First-principles data

According to r²SCAN, the Y-Ni compound Y<sub>6</sub>Ni<sub>23</sub> in Fm-3m, #225 has a shear modulus of 58 GPa and a Young's modulus of 153 GPa. At the r2SCAN+rVV10 level, Sr2Cd2As3 in C2/m shows a shear modulus of 32 GPa and a Young's modulus of 81 GPa. At the r2SCAN+D4 level, guanajuatite (Bi<sub>2</sub>Se<sub>3</sub>) shows a shear modulus of 12 GPa and a Young's modulus of 31 GPa. In the lab, Bi2Se3 (R-3m) shows a Young's modulus of 58.6 GPa (thin film on sapphire, approximate value). According to r²SCAN, Ti2CrOs3 in P-3m1 has a shear modulus of 143 GPa and a Young's modulus of 363 GPa. According to r²SCAN, Si in P-31m, #162 has a shear modulus of 50 GPa and a Young's modulus of 125 GPa. As measured, Si (Fd-3m) has a Young's modulus of 169 GPa (along cantilever length). As measured, Si (phase not stated) has a shear modulus of 66.5 GPa (isotropic average). According to r²SCAN, the Ti-Re-Al compound Ti<sub>2</sub>Re<sub>3</sub>Al in P6<sub>3</sub>/mmc, #194 has a shear modulus of 101 GPa and a Young's modulus of 265 GPa. According to r²SCAN, the magnesium indium oxide Mg<sub>3</sub>In<sub>2</sub>O<sub>6</sub> in C2/m, #12 has a shear modulus of 84 GPa and a Young's modulus of 208 GPa. At the r²SCAN level, the tantalum manganese boride TaMnB in Pnma, #62 shows a shear modulus of 169 GPa and a Young's modulus of 412 GPa. At the r²SCAN level, the lanthanum palladium oxide La<sub>2</sub>Pd<sub>2</sub>O<sub>7</sub> in Fd-3m, #227 shows a shear modulus of 78 GPa and a Young's modulus of 203 GPa. According to r²SCAN, BaZnOTe in Cmcm, #63 has a shear modulus of 29 GPa and a Young's modulus of 72 GPa. At the r2SCAN+rVV10 level, Zn2Mo3O8 in P63mc shows a shear modulus of 75 GPa and a Young's modulus of 200 GPa. According to r²SCAN, Bi4AuMo2ReO16 in P1 has a shear modulus of 22 GPa and a Young's modulus of 54 GPa. At the r²SCAN level, NaW<sub>3</sub>CN<sub>3</sub> in P-3m1, #164 shows a shear modulus of 172 GPa and a Young's modulus of 420 GPa. According to r²SCAN, the cobalt aluminum silicide Co<sub>4</sub>AlSi<sub>3</sub> in Im-3m, #229 has a shear modulus of 119 GPa and a Young's modulus of 306 GPa. At the r2SCAN+U level, the copper platinum tantalum oxide Cu<sub>3</sub>Pt<sub>2</sub>Ta<sub>2</sub>O<sub>12</sub> in Pn-3, #201 shows a shear modulus of 105 GPa and a Young's modulus of 274 GPa. According to r²SCAN, the La-Ta-Ru compound LaTa<sub>2</sub>Ru<sub>3</sub> in P6/mmm, #191 has a shear modulus of 69 GPa and a Young's modulus of 184 GPa. According to r²SCAN, the copper tantalum niobium oxide Cu<sub>13</sub>Ta<sub>6</sub>Nb<sub>6</sub>O<sub>36</sub> in C2/m, #12 has a shear modulus of 30 GPa and a Young's modulus of 79 GPa. At the r²SCAN level, Mg7Cu8CdP8 in Pm shows a shear modulus of 50 GPa and a Young's modulus of 128 GPa. According to r²SCAN, the Fe-Ni-Pt compound FeNiPt<sub>2</sub> in P4/mmm, #123 has a shear modulus of 104 GPa and a Young's modulus of 271 GPa. According to r²SCAN, Cs2Y6Ge5Se7 in P1 has a shear modulus of 19 GPa and a Young's modulus of 49 GPa. At the r²SCAN level, the La-Ni-Bi compound La<sub>5</sub>NiBi<sub>3</sub> in P-62m, #189 shows a shear modulus of 20 GPa and a Young's modulus of 53 GPa. According to r²SCAN, In2GaAlAs4 in P2221 has a shear modulus of 37 GPa and a Young's modulus of 93 GPa. According to r²SCAN, Mn4GeSi3 in R3 has a shear modulus of 100 GPa and a Young's modulus of 250 GPa. According to r²SCAN, L10 CoNi in P4/mmm, #123 has a shear modulus of 91 GPa and a Young's modulus of 240 GPa. In experiments on CoNi (fcc, Fm-3m), the shear modulus is 69.6 GPa and the Young's modulus is 183.4 GPa (tensile test). According to r2SCAN+rVV10, Ca<sub>4</sub>WSb<sub>4</sub>O<sub>13</sub> in P4/m, #83 has a shear modulus of 22 GPa and a Young's modulus of 58 GPa. At the r²SCAN level, the magnesium beryllium oxide MgBeO<sub>2</sub> in I-42d, #122 shows a shear modulus of 76 GPa and a Young's modulus of 197 GPa. At the r2SCAN+rVV10 level, AlB2-type MgB<sub>2</sub> shows a shear modulus of 129 GPa and a Young's modulus of 303 GPa. Measurements on it find a shear modulus of 115.3 GPa (ceramic, resonant ultrasound spectroscopy) and a Young's modulus of 273.5 GPa (ceramic, resonant ultrasound spectroscopy). According to r²SCAN, the radium hafnium titanium oxide Ra<sub>2</sub>HfTiO<sub>6</sub> in Fm-3m, #225 has a shear modulus of 109 GPa and a Young's modulus of 269 GPa. According to r²SCAN, C15 TiFe2 in Fd-3m has a shear modulus of 90 GPa and a Young's modulus of 223 GPa. At the r2SCAN+U+rVV10 level, the sodium lithium iron oxide Na<sub>2</sub>Li<sub>3</sub>Fe<sub>5</sub>O<sub>10</sub> in P2<sub>1</sub>/m, #11 shows a shear modulus of 83 GPa and a Young's modulus of 206 GPa. According to r2SCAN+rVV10, Ca2YAgAsBr5 in P-3m1 has a shear modulus of 12 GPa and a Young's modulus of 31 GPa. According to r²SCAN, NaTi₃Ru₃AlBi in I4̄m2 has a shear modulus of 45 GPa and a Young's modulus of 114 GPa.